We ran DFT (r2SCAN) on a Ge-on-Si substitution (site 1 of 2) in CdMgP4Si2 in I-4, No. 82 (1 in 8) and found that its calculated widest band gap in the vicinity of the Fermi level is 1.709 eV and its calculated E_LUMO − E_HOMO is 1.709 eV. We ran r2SCAN+D3(BJ)-ATM on a Hf-on-Y substitution in YGaF6 (yttrium gallium fluoride) in Fm-3m, No. 225 (1 in 8) (remark: doubtful: the cells may be in different spin or electronic states, so their differences needn't come from the stated change) and found that its calculated widest band gap in the vicinity of the Fermi level is 7.455 eV and its calculated E_LUMO − E_HOMO is 0.000 eV. When a Zn-on-Tl substitution (9-fold site) in GdTl9Te6 (gadolinium thallium telluride) in I4/m, No. 87 (1 in 18) is calculated with HSE06+SOC, the calculated widest band gap in the vicinity of the Fermi level is 0.248 eV. We ran HSE06+D3(BJ) on a S-on-Se substitution in tetradymite-type Bi2Se2Te (1 in 14) and found that its calculated widest band gap in the vicinity of the Fermi level is 1.191 eV and its calculated E_LUMO − E_HOMO is 1.191 eV. As measured, undoped Bi2Se2Te (alloy, R-3m) has a band gap of 0.25 eV (ARPES at 10-80 K). When a neutral S vacancy (site 3 of 3) in S5Se2Zn7 in Imm2, No. 44 (28-atom cell) is calculated with DFT (PBEsol), the calculated widest band gap in the vicinity of the Fermi level is 1.725 eV and the calculated E_LUMO − E_HOMO is 1.725 eV. We ran hybrid DFT (HSE06) on a C-on-P substitution (site 3 of 3) in Al4InP3Sb2 in Cm, No. 8 (1 in 9) and found that its calculated widest band gap in the vicinity of the Fermi level is 0.914 eV and its calculated E_LUMO − E_HOMO is 0.000 eV. We ran hybrid DFT (HSE06) on a vanadium-on-Sn substitution in orthorhombic magnesium tin nitride (1 in 8) and found that its calculated widest band gap in the vicinity of the Fermi level is 1.381 eV, its calculated E_LUMO − E_HOMO is 1.215 eV, its cell spin magnetic moment is 1 μB and its maximum spin magnetic moment on a single atom is 0.828 μB. Measurements on undoped MgSnN2 (alloy, Fm-3m) find a band gap of 2.3 eV. We ran hybrid DFT (HSE06) on a Ca-on-Mg substitution (site 2 of 2) in magnesium selenide (MgSe) in Pmmn, No. 59 (1 in 24) and found that its calculated widest band gap in the vicinity of the Fermi level is 3.543 eV and its calculated E_LUMO − E_HOMO is 3.543 eV. Experimentally, undoped MgSe (zincblende, F-43m) has a band gap of 4.0 eV.